Simulation summary

r2SCAN run on MoAl5 [R-3c], Bi substituting for Al (next to 10 Al and 2 Mo), 2.5% Bi finished: near-Fermi-level density of states (DOS, window half-width ≈ 0.4 eV) = 0.294 states/eV per atom
HISS run on Al6C3N2 [R-3m, rhombohedral], Te at the N position, 1 out of 8 (remark: doubtful) finished: net magnetic moment of the simulation cell (spin only) = 0.500 Bohr magnetons, maximum atom-resolved spin moment = 0.023 Bohr magnetons
LDA run on CuNaS3Zr [Cmcm, orthorhombic], Hg at the Cu position, 1 out of 6 finished: theoretical max. energy gap near EF = 0.622 eV, theoretical ε(lowest unoccupied) − ε(highest occupied) = 0.000 eV [lab value: undoped CuNaS3Zr (Cmcm): band gap = 1.4 eV (powder, diffuse reflectance)]
HSE06 run on CoCu2Sc3(101) slab [P4/mmm, tetragonal], 9.0 Å slab (remark: doubtful: it includes the strain energy of another functional's geometry) finished: specific surface energy = 1.84 J/m2